{"compound": "CuSn", "space_group": "Cmcm", "method": "r2SCAN meta-GGA", "volume [Å³ per atom]": 18.2, "observed": "CuSn (P63/mmc): volume = 19.33 Å³/atom (diffraction)"}
{"compound": "high-temperature hexagonal Al2BaO4", "method": "HSE06 hybrid DFT", "calculated band gap [eV]": 5.61, "observed": "Al2BaO4 (P63): band gap = 5.8 eV (approximate)"}
{"compound": "Br4Cl2Fr2Nb", "space_group": "I4/mmm", "method": "r2SCAN+rVV10", "hole mass (in the ab plane) [m_e]": 14, "hole mass (along c) [m_e]": 13}
{"compound": "Ca3N4Pu", "space_group": "P2/c", "method": "r2SCAN meta-GGA", "nearest neighbours (Pu–N) [Å]": 2.13, "nearest neighbours (Ca–N) [Å]": 2.42}
{"compound": "Cl4MnTl2", "space_group": "P21/m", "method": "r2SCAN+U+rVV10", "Curie Weiss temperature [K]": -4.8}
{"compound": "Ir5La8Rh", "space_group": "I-4", "method": "r2SCAN meta-GGA", "field gradient Vzz (Rh) [×10²¹ V/m²]": -10.6, "field gradient's asymmetry (Rh)": 0.00}
{"compound": "AuBBa2Pd6", "space_group": "R-3m", "method": "r2SCAN meta-GGA", "shear modulus [GPa]": 31.6, "Young's modulus [GPa]": 85.0, "Poisson ratio": 0.35, "density [g/cm³]": 9.28, "hydrostatic bulk modulus [GPa]": 91.5, "universal anisotropy index": 0.55}
{"compound": "Ba3Bi3Ga", "space_group": "Cmce", "method": "r2SCAN+rVV10 shifted to the HSE06 gap", "refractive index at 589 nm (along a)": 3.82, "refractive index at 589 nm (along b)": 3.73, "refractive index at 589 nm (along c)": 3.95}